compound  space group  system  theory  remark  result  experiment
Sn₄Se₅S₃  Cm, #8  2D sheet, number of layers: 3  PBE+D3(BJ)  doubtful  conduction-band effective mass 0.37 m_e  -
BN  P-6m2, #187  2D sheet, number of layers: 3  revPBE  -  E_vac − E_CBM 1.21 eV  BN (cubic, F-43m): electron affinity -0.3 eV
LuOBiS2  P4/nmm  sheet, 2 layers  PBE+D3(BJ)  -  E_vac − E_CBM 4.30 eV  -
rutile-type IrO₂  -  F replacing O (F_O), site fraction 1/16  PBE  -  length of lattice vector a 4.557 Å; c-axis lattice parameter 3.192 Å; average distance from the dopant site to its 3 nearest neighbors 2.101 Å; relative change in volume per atom 1.175 %  -
Bi₂Sb₂SeTe₅  Cm, #8  -  r2SCAN  -  computed min. direct gap 0.271 eV  -
Hf₂TiS₆  P-1, #2  -  rev-vdW-DF2  -  mean atomic volume 21.1 Å³ per atom  -
GaAl₅As₆  C2/m, #12  -  PBE  -  mean separation ⟨d⟩ between arsenic and its 6 closest neighbors 2.660 Å  -
Fe₄Ni  C2/m, #12  (100) surface plane, film thickness 17.5 Å  PBE  -  average DOS within approximately ±0.2 eV of the Fermi level 0.971 states/eV per atom; spin polarization ratio near the Fermi energy -55.13 %; maximum atom-resolved spin moment 2.843 μ_B  -
Ga₂NAs  -  (11-20) slab, thickness t ≈ 7 Å (ordered-cell indices), P substitution at the outermost As sites  rev-vdW-DF2  -  E_vac − E_CBM 4.69 eV  -
CsRbAu₂Se₂  -  (010) slab, thickness t ≈ 11 Å (ordered-cell indices)  RPBE  -  computed energy gap 1.61 eV  -
HfNbW₂C₃  R3m, #160  neutral C self-interstitial (Cᵢ), relative to the pure elements, supercell of 28 atoms  r2SCAN  -  formation energy -0.21 eV  -
NaLaTi₂O₆  I-42m, #121  (100) surface plane, film thickness 5.5 Å  PBEsol+U  -  E_vac − E_CBM 2.05 eV  -
SnSi₂CGe₂  P3m1, #156  -  PET-OMat-S (machine-learned potential)  -  mean atomic volume 20.0 Å³ per atom  -
GeSiO₄  I4₁md, #109  (110) surface plane, film thickness 8.6 Å  PBEsol  -  surface energy 1.10 J/m²  -
Si₂SnGe  P-4m2, #115  -  r2SCAN  -  mass per unit volume 4.253 g/cm³; mean nearest-neighbour distance 2.474 Å; mean separation ⟨d⟩ between tin and its 4 closest neighbors 2.567 Å; mean separation ⟨d⟩ between germanium and its 4 closest neighbors 2.443 Å  -
Sb₂STe₂  C2/m, #12  (010) surface plane, film thickness 8.3 Å  PET-OMat-S (machine-learned potential)  doubtful: the cells may differ in a second way, such as a distortion that only some of them made, so their differences needn't come from the stated change  surface energy 0.12 J/m²  -
CrFe₂  -  (10-10) slab, approximately 10 Å thick, {211} in cubic notation, with ruthenium replacing the outermost iron  WC  doubtful  computed energy gap 0.00 eV  -
MnPtSb  F-43m, #216  (110) surface plane, film thickness 11.0 Å  PBEsol  -  average DOS within approximately ±0.2 eV of the Fermi level 0.421 states/eV per atom; spin polarization ratio near the Fermi energy 34.78 %; maximum atom-resolved spin moment 4.283 μ_B  -
post-perovskite CaRhO₃  -  N replacing O (N_O) (4-fold site), 5.56% N substitution  r2SCAN  -  average DOS within approximately ±0.4 eV of the Fermi level 0.296 states/eV per atom; spin polarization ratio near the Fermi energy -52.46 %; total spin moment ms of the cell 3.033 μ_B; maximum atom-resolved spin moment 0.544 μ_B  -
NbC  I4/mmm, #139  neutral interstitial O atom (Oᵢ), -0.8% biaxial strain in the (001) plane, 32-atom supercell  PBEsol  -  maximum host-atom displacement Δr_max 0.289 Å  -
MnCoPd₂  Pmmm, #47  (110) surface plane, film thickness 6.7 Å  r2SCAN  -  average DOS within approximately ±0.2 eV of the Fermi level 0.567 states/eV per atom; spin polarization ratio near the Fermi energy -55.15 %; maximum atom-resolved spin moment 4.217 μ_B  -
Cd₂Al₃CrS₈  R-3m, #166  neutral interstitial N atom (Nᵢ), relative to the pure elements, supercell of 28 atoms  r2SCAN  -  formation energy 2.75 eV  -
ZrTiO₄  C2/m, #12  vanadium replacing Ti, site fraction 1/6  HSE03  doubtful  computed max. energy gap near EF 3.187 eV  undoped ZrTiO4 (alloy, Pbcn): band gap 3.65 eV (diffuse reflectance at room temperature)
AgIn  C2/m, #12  (100) surface plane, film thickness 14.3 Å  PBEsol  doubtful: the cells may differ in a second way, such as a distortion that only some of them made, so their differences needn't come from the stated change  work function 4.19 eV  -